In the lab, unstrained AlN (wurtzite, P63mc) shows a static permittivity of 9.14 (quoted from earlier experiment). When aluminium nitride (+1.2% biaxial strain in the (0001) plane) is calculated with r2SCAN, the static dielectric constant is 8.4.